Relaxed structures from a DFT study of Rh on Bi's site in Bi2Te3 (R-3m)

They can include metastable forms and reference structures, such as a clean host or a free molecule. Learned potentials proposed many of the starting structures, and made any amorphous part.

A periodic cell (Bi19RhTe30, charge -2), relaxed in HSE06 with forces of up to 0.11 eV/Å left:
50
Lattice="-10.9873 3.8061 0 -2.1975 6.3435 -10.4599 -2.1975 -8.8809 -10.4599" pbc="T T T"
Bi -13.189 -0.031 -18.857
Bi -8.74 0.06 -18.873
Te -10.978 -1.296 -17.163
Te -13.206 2.492 -17.16
Te -6.587 -1.289 -17.148
Te -10.767 1.408 -14.388
Te -8.732 -2.487 -14.222
Te -4.359 -2.487 -14.201
Te -13.127 -2.404 -14.184
Te -6.537 1.323 -14.217
Te -8.877 5.048 -14.15
Te -13.182 5.113 -14.141
Bi -8.807 0.089 -12.63
Bi -10.975 -3.764 -12.5
Bi -6.57 -3.806 -12.468
Bi -4.406 0.003 -12.453
Bi -13.105 0.123 -12.478
Bi -6.672 3.853 -12.474
Bi -13.203 7.631 -12.459
Bi -11.201 3.654 -12.314
Te -10.946 -1.255 -10.477
Te -8.798 2.55 -10.463
Te -6.567 6.354 -10.47
Te -13.178 -5.061 -10.449
Te -8.788 -5.09 -10.444
Te -4.426 2.536 -10.427
Te -11.01 6.3 -10.44
Te -4.352 -4.783 -10.318
Te -6.351 -1.446 -10.232
Te -2.513 -1.413 -10.203
Rh -4.49 -2.596 -8.61
Bi -2.207 -6.308 -8.444
Bi -8.747 -2.584 -8.402
Bi -6.641 1.149 -8.39
Bi -2.262 1.201 -8.4
Bi -11.087 1.276 -8.422
Bi -4.4 5.04 -8.367
Bi -8.783 5.058 -8.385
Te -2.584 -3.64 -7.056
Te -4.467 -0.463 -7
Te -6.372 -3.746 -6.921
Te -8.878 -0.072 -6.671
Te -6.607 3.726 -6.658
Te -2.237 3.732 -6.663
Te -11.026 3.768 -6.683
Te -2.176 -1.177 -3.718
Te -8.785 2.568 -3.74
Te -4.356 2.568 -3.746
Bi -6.635 1.191 -2.035
Bi -2.182 1.308 -2.048

A periodic cell (Bi19RhTe30, charge +2), relaxed in DD-RSH-CAM:
50
Lattice="-10.9873 3.8061 0 -2.1975 6.3435 -10.4599 -2.1975 -8.8809 -10.4599" pbc="T T T"
Te -4.401 -2.515 -20.835
Bi -8.762 0.006 -18.908
Bi -13.149 -0.034 -18.775
Te -13.221 2.519 -17.15
Te -6.6 -1.28 -17.116
Te -10.946 -1.227 -17.041
Te -13.184 -2.524 -14.267
Te -8.771 -2.48 -14.291
Te -4.383 -2.469 -14.32
Te -10.982 1.292 -14.204
Te -6.615 1.351 -14.21
Te -13.179 5.127 -14.233
Te -8.811 5.031 -14.141
Bi -6.584 -3.784 -12.55
Bi -13.213 -0.009 -12.56
Bi -8.837 -0.014 -12.569
Bi -11.076 3.869 -12.552
Bi -10.962 -3.764 -12.5
Bi -4.467 -0.019 -12.517
Bi -13.133 7.573 -12.46
Bi -6.564 3.806 -12.403
Te -8.793 -5.09 -10.481
Te -11.044 -1.231 -10.496
Te -6.415 -1.404 -10.373
Te -4.372 2.511 -10.384
Te -10.943 6.307 -10.384
Te -6.57 6.328 -10.42
Te -4.429 -4.815 -10.327
Te -2.453 -1.353 -10.315
Te -8.722 2.516 -10.311
Rh -4.491 -2.545 -8.864
Bi -2.249 -6.538 -8.558
Bi -8.835 -2.525 -8.471
Bi -6.761 1.253 -8.482
Bi -2.098 1.215 -8.389
Bi -11.079 1.36 -8.408
Bi -4.405 4.983 -8.303
Bi -8.718 5.136 -8.284
Te -6.305 -3.6 -7.188
Te -2.774 -3.135 -6.919
Te -4.145 -0.722 -6.948
Te -8.885 -0.051 -6.667
Te -6.612 3.692 -6.607
Te -2.194 3.725 -6.593
Te -10.939 3.782 -6.606
Te -4.364 2.514 -3.818
Te -2.116 -1.224 -3.665
Te -8.756 2.561 -3.737
Bi -2.209 1.313 -2.057
Bi -6.549 1.287 -2.002

A periodic cell (Bi19RhTe30), relaxed in DD-RSH-CAM with forces of up to 0.10 eV/Å left:
50
Lattice="-10.9873 3.8061 0 -2.1975 6.3435 -10.4599 -2.1975 -8.8809 -10.4599" pbc="T T T"
Te -4.405 -2.528 -20.908
Bi -8.755 -0.001 -18.888
Bi -13.187 0.013 -18.808
Te -10.971 -1.256 -17.103
Te -6.597 -1.29 -17.118
Te -13.195 2.531 -17.131
Te -4.351 -2.485 -14.273
Te -13.181 -2.501 -14.229
Te -8.752 -2.485 -14.242
Te -10.961 1.29 -14.153
Te -6.571 1.333 -14.239
Te -13.162 5.123 -14.191
Te -8.831 5.082 -14.193
Bi -10.983 -3.797 -12.499
Bi -6.561 -3.774 -12.517
Bi -13.19 -0.002 -12.494
Bi -8.797 0.032 -12.543
Bi -4.399 0.005 -12.488
Bi -6.608 3.816 -12.473
Bi -10.971 3.878 -12.471
Bi -13.181 7.646 -12.47
Te -8.782 -5.084 -10.473
Te -10.971 -1.262 -10.479
Te -4.411 2.528 -10.439
Te -8.796 2.563 -10.431
Te -10.991 6.345 -10.429
Te -6.592 6.338 -10.438
Te -4.405 -4.837 -10.303
Te -6.347 -1.429 -10.289
Te -2.43 -1.369 -10.271
Rh -4.389 -2.55 -8.73
Bi -2.22 -6.318 -8.435
Bi -8.743 -2.529 -8.417
Bi -6.617 1.194 -8.398
Bi -2.219 1.215 -8.396
Bi -11.058 1.277 -8.423
Bi -4.392 5.047 -8.35
Bi -8.78 5.061 -8.342
Te -6.226 -3.633 -7.107
Te -2.581 -3.626 -7.053
Te -4.425 -0.443 -7.025
Te -8.864 -0.062 -6.656
Te -6.595 3.717 -6.626
Te -2.224 3.749 -6.628
Te -11.023 3.753 -6.643
Te -2.179 -1.218 -3.764
Te -8.761 2.571 -3.775
Te -4.368 2.557 -3.794
Bi -2.205 1.269 -2.055
Bi -6.583 1.302 -2.016

A periodic cell (Bi19RhTe30, charge -1, net moment 1 μB), relaxed in DD-RSH-CAM:
50
Lattice="-10.9873 3.8061 0 -2.1975 6.3435 -10.4599 -2.1975 -8.8809 -10.4599" pbc="T T T"
Te -4.408 -2.531 -20.909
Bi -13.205 0.002 -18.812
Bi -8.783 0.031 -18.837
Te -11.004 -1.299 -17.104
Te -6.603 -1.286 -17.109
Te -13.214 2.518 -17.118
Te -13.175 -2.502 -14.227
Te -8.759 -2.492 -14.245
Te -4.363 -2.49 -14.249
Te -10.942 1.3 -14.205
Te -6.579 1.326 -14.249
Te -13.184 5.119 -14.191
Te -8.826 5.09 -14.215
Bi -8.801 0.035 -12.556
Bi -10.984 -3.801 -12.491
Bi -6.575 -3.784 -12.495
Bi -13.167 -0.005 -12.487
Bi -4.415 0.012 -12.48
Bi -6.643 3.84 -12.476
Bi -13.2 7.641 -12.468
Bi -11.055 3.819 -12.387
Te -8.794 -5.082 -10.454
Te -10.973 -1.272 -10.476
Te -6.601 6.333 -10.455
Te -2.278 -1.286 -10.397
Te -8.788 2.547 -10.448
Te -4.423 2.533 -10.433
Te -10.986 6.352 -10.443
Te -4.41 -4.837 -10.306
Te -6.341 -1.434 -10.254
Rh -4.422 -2.571 -8.665
Bi -2.227 -6.305 -8.43
Bi -8.734 -2.574 -8.375
Bi -6.615 1.161 -8.383
Bi -2.25 1.194 -8.404
Bi -11.067 1.257 -8.418
Bi -8.789 5.046 -8.365
Bi -4.411 5.05 -8.358
Te -2.574 -3.627 -7.031
Te -4.426 -0.43 -6.983
Te -6.407 -3.758 -6.886
Te -8.857 -0.074 -6.633
Te -11.032 3.749 -6.65
Te -6.606 3.729 -6.624
Te -2.245 3.739 -6.638
Te -2.192 -1.206 -3.76
Te -8.779 2.569 -3.78
Te -4.366 2.566 -3.789
Bi -6.6 1.261 -2.036
Bi -2.208 1.286 -2.039

A periodic cell (Bi19RhTe30, charge -2), relaxed in DD-RSH-CAM:
50
Lattice="-10.9873 3.8061 0 -2.1975 6.3435 -10.4599 -2.1975 -8.8809 -10.4599" pbc="T T T"
Bi -8.739 0.056 -18.865
Bi -13.191 -0.032 -18.847
Te -10.979 -1.299 -17.133
Te -6.589 -1.295 -17.116
Te -13.209 2.491 -17.138
Te -10.765 1.415 -14.418
Te -8.727 -2.483 -14.252
Te -4.355 -2.484 -14.233
Te -13.123 -2.401 -14.213
Te -6.534 1.33 -14.248
Te -8.885 5.047 -14.17
Te -13.181 5.113 -14.165
Bi -8.803 0.088 -12.641
Bi -10.972 -3.766 -12.511
Bi -6.569 -3.805 -12.479
Bi -4.409 0 -12.461
Bi -13.096 0.127 -12.492
Bi -6.667 3.851 -12.484
Bi -13.202 7.631 -12.47
Bi -11.197 3.654 -12.327
Te -10.943 -1.255 -10.476
Te -8.799 2.548 -10.459
Te -6.567 6.355 -10.469
Te -13.179 -5.06 -10.448
Te -8.788 -5.09 -10.443
Te -4.428 2.535 -10.426
Te -11.013 6.297 -10.437
Te -4.355 -4.787 -10.32
Te -6.354 -1.447 -10.233
Te -2.513 -1.41 -10.202
Rh -4.488 -2.594 -8.604
Bi -2.212 -6.305 -8.436
Bi -8.747 -2.58 -8.394
Bi -6.643 1.148 -8.379
Bi -2.265 1.202 -8.386
Bi -11.088 1.277 -8.409
Bi -4.403 5.04 -8.355
Bi -8.783 5.057 -8.373
Te -2.587 -3.637 -7.029
Te -4.47 -0.469 -6.974
Te -6.367 -3.745 -6.899
Te -11.029 3.766 -6.65
Te -8.884 -0.075 -6.638
Te -6.611 3.717 -6.627
Te -2.24 3.728 -6.633
Te -8.783 2.573 -3.772
Te -4.357 2.568 -3.775
Te -2.177 -1.179 -3.748
Bi -2.179 1.311 -2.057
Bi -6.633 1.196 -2.046
